Calculated properties

| Crystal | Symmetry | Case | experimental value | Method | Result |
|---|---|---|---|---|---|
| trigonal TaSiC$_2$ | #156 | uniaxial strain ε = -4.5% along [11$\bar{2}$0] | - | LDA | volume per atom 11.7 Å3/atom |
| BiSbAs2O10 | P-1 | - | - | PBE | reciprocal of the direction-averaged inverse hole effective mass 2.511 m₀ |
| tetragonal K$_5$PH$_2$ | #123 | - | - | PBE | calculated minimum direct band gap 0.624 eV |
| zinc-blende SiGe | F-43m | - | Si0.5Ge0.5 (alloy, amorphous): optical gap 1.43 eV (film, hydrogenated a-Si,Ge:H, about 50 at.% Ge, magnetron sputtered, Tauc plot) | AM05 | calculated bandgap 0.54 eV |
| orthorhombic CuFeCl$_4$ | #65 | - | - | PBE | magnetization M 0.72 Bohr magnetons per atom |
| NaMgAs | P4/nmm | - | volume 23.26 Å³/atom (diffraction) | PBEsol | volume per atom 22.8 Å3/atom |
| tetragonal Li$_4$SrSe$_2$I$_2$ | #123 | uniaxial strain ε = +1% along [110] | - | PBE | CBM effective mass 0.56 m₀ |
| tetragonal WRuN | #129 | uniaxial strain ε = +2.4% along [100] | - | PBEsol | calculated bandgap 0.00 eV |
| orthorhombic Fe$_2$Co$_3$Ni$_3$ | #69 | uniaxial strain ε = -3% along [010] | - | PBEsol | cell length a 7.032 Å; b lattice parameter 6.765 Å; lattice parameter c 7.078 Å; ρ$_{calc}$ 9.163 g/cm3; avg. NN distance r$_{NN}$ 2.440 Å; min. Fe–1NN distance 2.440 Å |
| monoclinic ordered CdIn$_{0.5}$Ga$_{0.5}$AlO$_4$ | #6 | - | - | PBEsol+D3 | calculated bandgap 0.81 eV |
| rhombohedral elemental antimony | #166 | +2.25% shear deformation between [0001] and [1$\bar{1}$00] | - | LDA | E(ε) − E(0) 1.942 meV atom⁻¹; τ$_{shear}$ 0.930 GPa |
| Sn2HfZrO6 | P4mm | - | - | PBE | calculated bandgap 1.35 eV |